Calculated properties

formula & symmetry & functional & remark & result & observed \\
\hline
ReTaSi & Ima2 & DFT (PBE) & - & bulk modulus B 256 GPa & - \\
SrCaSi2N4 & P-1 & hybrid DFT (HSE06) & - & calculated bandgap energy 4.68 eV & - \\
L21 VCo$_{2}$Si & - & DFT (PBE) & - & magnetic moment 0.74 μB/atom & - \\
CaY2Se4 & I-42d & DFT (PBE) & - & crystallographic density D$_{x}$ 5.24 g/cm^3; atomization energy per atom 4.86 eV/atom & CaY2Se4 (Yb3Se4 type): density = 4.47 g/cm³ (X-ray) \\
B3 AlAs & - & HSEsol & - & calculated bandgap energy 1.99 eV & band gap = 2.16 eV \\
RhMn$_{2}$V & Fm$\bar{3}$m & DFT (PBE) & - & cell volume per atom 13.4 A^3/atom & - \\
BiBa$_{2}$H & R$\bar{3}$m & DFT (r2SCAN) & - & formation energy per atom -0.81 eV/atom & - \\
Eu$_{2}$Pb$_{3}$Te$_{5}$ & I4/mmm & r²SCAN+rVV10 & the magnetic order is undecided & magnetic moment 1.40 μB/atom & - \\
BiSeI & Pnma & HSE06+D3 & - & calculated direct gap E$_{g}$^dir 2.17 eV; crystallographic density D$_{x}$ 7.53 g/cm^3; energy above the convex hull of competing phases -32 meV per atom & density = 7.16 g/cm³ (298 K, X-ray); BiSeI (Pnma): smallest direct gap = 1.39 eV (film, room-temperature photoluminescence peak) \\
Li2RhF7 & Cccm & DFT (PBE) & - & crystallographic density D$_{x}$ 2.93 g/cm^3; energy above the convex hull of competing phases 20 meV per atom; atomization energy per atom 3.75 eV/atom; density of states at the Fermi level 0.93 per eV per atom & - \\
Tl2CdSe4 & I-4 & r²SCAN+rVV10 & - & magnetic moment 0.00 μB/atom & - \\
In$_{3}$Cs$_{2}$I$_{11}$ & C2 & DFT (PBE) & - & cell volume per atom 112.4 A^3/atom & - \\
PbC$_{2}$O$_{4}$ & P$\bar{1}$ & r²SCAN+rVV10 & - & cell volume per atom 12.8 A^3/atom & - \\
HgAgAsSe$_{3}$ & Cc & hybrid DFT (HSE06) & - & calculated direct gap E$_{g}$^dir 1.67 eV & - \\
GeO$_{2}$ & Cmmm & hybrid DFT (HSE06) & - & formation energy per atom -1.48 eV/atom & GeO2 (phase not stated): formation enthalpy = -1.855 eV/atom (298 K) \\
Os$_{2}$NbTi & Fm$\bar{3}$m & DFT (PBE) & - & bulk modulus B 258 GPa & - \\
Al$_{3}$CuPd$_{2}$Hf$_{3}$ & P$\bar{6}$2m & DFT (r2SCAN) & - & formation energy per atom -0.64 eV/atom & - \\
RuMnCl$_{6}$ & C2/c & r²SCAN+rVV10 & - & cell volume per atom 22.7 A^3/atom & - \\
YFeSi & P4/nmm & DFT (PBE) & - & formation energy per atom -0.65 eV/atom & - \\
CrCl$_{2}$ & Immm & r²SCAN+rVV10 & - & magnetic moment 0.00 μB/atom & - \\
NiGeSe & Pca2$_{1}$ & DFT (PBE) & - & crystallographic density D$_{x}$ 7.00 g/cm^3; energy above the convex hull of competing phases -1 meV per atom; atomization energy per atom 4.00 eV/atom; density of states at the Fermi level 0.13 per eV per atom & - \\
TiLaSrO$_{4}$ & I4mm & DFT (r2SCAN) & - & crystallographic density D$_{x}$ 5.83 g/cm^3; energy above the convex hull of competing phases 28 meV per atom; atomization energy per atom 6.48 eV/atom; density of states at the Fermi level 0.26 per eV per atom & - \\
PdSCl$_{2}$ & P$\bar{1}$ & r²SCAN+rVV10 & - & magnetic moment 0.00 μB/atom & - \\
Bi$_{3}$Tm$_{2}$Tl$_{5}$Te$_{10}$ & Cmcm & r²SCAN+rVV10 & - & formation energy per atom -0.68 eV/atom & - \\